ordered In0.5Ga0.5Sb0.5As1.5 (P3m1, no. 156)
functional: PBE
enthalpy of formation: -0.02 eV/atom

Y2InP3 (P-6m2)
functional: PBEsol
enthalpy of formation: -0.93 eV/atom

LaAlO3 (Cm)
functional: PBE
enthalpy of formation: -3.10 eV/atom
measured: LaAlO3 (perovskite, R-3c): formation enthalpy -1801.6 kJ/mol (298 K)

LiCdPdSn (F-43m, no. 216)
functional: PET-MAD-S 1.6 (machine-learned potential)
enthalpy of formation: -0.47 eV/atom

TaPV2O10 (P4, no. 75)
functional: PBE
remark: doubtful: it includes the strain energy of another functional's geometry
enthalpy of formation: -2.15 eV/atom

CdSn5S6 (Cmm2)
functional: LDA
enthalpy of formation: -0.35 eV/atom

cubic SrHfO3 (Pm-3m)
functional: optB88-vdW
enthalpy of formation: -3.78 eV/atom
measured: SrHfO3 (Pnma): formation enthalpy -1784 kJ/mol (298 K, Kubaschewski's thermochemical tables)

InS (P63/mmc)
functional: LDA
enthalpy of formation: -0.63 eV/atom
measured: InS (Pnnm): formation enthalpy -33 kcal/mol (298 K)

InB5N3P3 (Amm2, no. 38)
functional: LDA
enthalpy of formation: 0.01 eV/atom

Cd2AsCl (P3m1)
functional: PBE
enthalpy of formation: -0.41 eV/atom

TiO2 (P6222, no. 180)
functional: PBE
enthalpy of formation: -3.03 eV/atom
measured: TiO2 (rutile, P42/mnm): formation enthalpy -942 kJ/mol (298 K)

Mg6SeTe5 (P-3m1, no. 164)
functional: PBE
enthalpy of formation: -0.90 eV/atom

cubic RbCuF3
functional: PBE
remark: doubtful: it includes the strain energy of another functional's geometry
enthalpy of formation: -2.02 eV/atom

ordered Ga0.5Al1.5BN3 (P31m, no. 157)
functional: PET-OMat-S (machine-learned potential)
enthalpy of formation: -1.03 eV/atom

ZrSiC2 (P63mc, no. 186)
functional: PBEsol
enthalpy of formation: 0.02 eV/atom

LaAgGa3 (I-4m2)
functional: LDA
enthalpy of formation: -0.56 eV/atom

GeBiGaSe4 (I-4m2, no. 119)
functional: PET-OMat-S (machine-learned potential)
enthalpy of formation: -0.19 eV/atom

ordered Sc0.75Al0.25N (Cmmm, no. 65)
functional: PBEsol
enthalpy of formation: -1.83 eV/atom

ordered Ge0.5Si2Sn0.5C2 (Imm2, no. 44)
functional: PBE
remark: doubtful: it includes the strain energy of another functional's geometry
enthalpy of formation: 0.28 eV/atom

Zn6S2Se3Te (P3m1, no. 156)
functional: PET-OMAD-S+D3(BJ) (machine-learned potential)
enthalpy of formation: -0.61 eV/atom

ordered Ta0.5Nb0.5HfSi2 (Pmmm, no. 47)
functional: SCAN
remark: doubtful: it includes the strain energy of another functional's geometry
enthalpy of formation: -0.35 eV/atom

PbAl2ZrO6 (P4/mmm, no. 123)
functional: r2SCAN
enthalpy of formation: -2.82 eV/atom

AgCu5Pb2 (Amm2, no. 38)
functional: SevenNet-l3i5 (machine-learned potential)
enthalpy of formation: 0.18 eV/atom

In3Cu3Sn2 (Pmm2, no. 25)
functional: PBEsol
enthalpy of formation: 0.15 eV/atom

Cs3BiSbBr9 (P3m1, no. 156)
functional: PET-OMAD-S (machine-learned potential)
enthalpy of formation: -1.35 eV/atom

Zn4SnGeSi2N8 (P1)
functional: vdW-DF-cx
enthalpy of formation: -0.72 eV/atom

Fe2OSe (R-3m)
functional: LDA
remark: not the ground state; doubtful: it includes the strain energy of another functional's geometry
enthalpy of formation: -0.38 eV/atom

ordered Zr0.5Ti0.5Ir2 (F-43m, no. 216)
functional: r2SCAN
remark: doubtful: it includes the strain energy of another functional's geometry
enthalpy of formation: -0.60 eV/atom

Bi2S2ICl (Pmn21)
functional: r2SCAN
remark: doubtful: it includes the strain energy of another functional's geometry
enthalpy of formation: -0.67 eV/atom

ordered Ga0.5Al0.5P0.25Sb0.75 (Pm, no. 6)
functional: MACE-MPA-0+D3(BJ) (machine-learned potential)
enthalpy of formation: -0.16 eV/atom

ordered SnSe0.75S1.25 (Cm, no. 8)
functional: r2SCAN+rVV10
enthalpy of formation: -0.53 eV/atom

Ga2AlP2Sb (P3m1, no. 156)
functional: MACE-MPA-0 (machine-learned potential)
enthalpy of formation: -0.35 eV/atom